Computed values

Within PET-OMat-S (machine-learned potential), Zn5Ge [R32, rhombohedral] (remark: doubtful: it relaxed to a cell whose proportions differ from the given one's by over 8%) is found to have an atomic volume of 16.6 Å^3/atom. ZrSnTe [P4/nmm, tetragonal] was studied in LDA, where its atomic volume equals 23.2 Å^3/atom. Within rev-vdW-DF2, ordered SnS0.25Se0.75 [Pm, monoclinic] is found to have an atomic volume of 26.6 Å^3/atom. ZrWN2 [P-6m2, hexagonal] ([0001] axis strained uniaxially by +1%) was studied in PBE, where its atomic volume equals 11.1 Å^3/atom. InAlO3 [Cm, monoclinic] was studied in PBEsol, where its atomic volume equals 11.1 Å^3/atom. Within MACE-MPA-0+D3(BJ) (machine-learned potential), Rb3NbS4 [I-42m, tetragonal] is found to have an atomic volume of 39.0 Å^3/atom. MgHfO3 [P4mm] was studied in MACE-MPA-0 (machine-learned potential) (remark: doubtful: it relaxed to a cell whose proportions differ from the given one's by over 8%), where its atomic volume equals 14.8 Å^3/atom. Within EAM (force field), NiCu3 [C2/m, monoclinic] is found to have an atomic volume of 11.7 Å^3/atom. Within PBEsol, TiFe [Pm-3m, cubic] is found to have an atomic volume of 12.4 Å^3/atom. In the lab, it shows a volume of 13.18 Å³/atom (diffraction). Within PBEsol, Y2ZnO4 [I4/mmm, tetragonal] (at 4 GPa) is found to have an atomic volume of 12.0 Å^3/atom. Within PBEsol, Ge2Si [P3m1, trigonal] ([11-20] axis strained uniaxially by +0.75%) is found to have an atomic volume of 22.0 Å^3/atom. Within PET-OMat-S (machine-learned potential), CoPtNi2 [Cmmm, orthorhombic] is found to have an atomic volume of 12.2 Å^3/atom. Within PBE, InP [R-3m, rhombohedral] is found to have an atomic volume of 26.7 Å^3/atom. Measurements on InP (F-43m) find a volume of 25.03 Å³/atom (diffraction). Within PBEsol, ZrSnTe4 [P-4m2, tetragonal] is found to have an atomic volume of 30.6 Å^3/atom. Within AM05, SiHfO4 [Cmmm] is found to have an atomic volume of 10.2 Å^3/atom. Experimentally, SiHfO4 (I41/amd) has a volume of 10.73 Å³/atom (diffraction). Within SevenNet-0 (machine-learned potential), Ta2WRu9 [P4/mmm] (-1% biaxial strain in the (001) plane) is found to have an atomic volume of 14.8 Å^3/atom. Within MACE-MPA-0 (machine-learned potential), anatase HfO2 is found to have an atomic volume of 14.2 Å^3/atom. When HfO2 (P21/c) is measured, the volume is 11.53 Å³/atom (diffraction). Within PBEsol, InAlP2 [P3m1] (+1% uniaxial strain along [1-100]) is found to have an atomic volume of 22.9 Å^3/atom. Within r²SCAN, ordered In0.5Ga0.5As0.5Sb0.5 [Pmm2, orthorhombic] is found to have an atomic volume of 28.7 Å^3/atom. Within LDA, Sc2TaNbO8 [P2] (+2.4% uniaxial strain along [100]) is found to have an atomic volume of 11.2 Å^3/atom. Within LDA, lautite (CuAsS) (biaxially strained by +1% in the (001) plane) is found to have an atomic volume of 18.6 Å^3/atom. When unstrained CuAsS (Pnma) is measured, the volume is 19.37 Å³/atom (diffraction). 413 MAX phase Ti4AlN3 (biaxially strained by -2% in the (0001) plane) was studied in WC, where its atomic volume equals 10.9 Å^3/atom. Experimentally, unstrained Ti4AlN3 (P63/mmc) has a volume of 11.33 Å³/atom (diffraction). ordered Mg0.5Cd0.5S [P3m1, trigonal] (at 4 GPa) was studied in LDA, where its atomic volume equals 21.6 Å^3/atom. GaInO3 [R3c] (-1.5% biaxial strain in the (0001) plane) was studied in PBE, where its atomic volume equals 11.3 Å^3/atom. In experiments on unstrained GaInO3 (P63/mmc), the volume is 11.42 Å³/atom (diffraction).